HgInSbSe [No. 160] was studied in PET-OMAD-S (machine-learned potential), where its atomic volume equals 31.9 Å3/atom.
Within SCAN+rVV10, TeS [No. 186] is found to have an atomic volume of 37.8 Å3/atom.
Within DFT-PBEsol, Y$_{3}$Ni$_{2}$CuAl$_{3}$ [No. 189] is found to have an atomic volume of 17.9 Å3/atom.
scandium disilicide (ScSi$_{2}$) [No. 191] was studied in hybrid DFT (HSE06), where its atomic volume equals 16.8 Å3/atom. When it is measured, the volume is 15.02 Å³/atom (diffraction).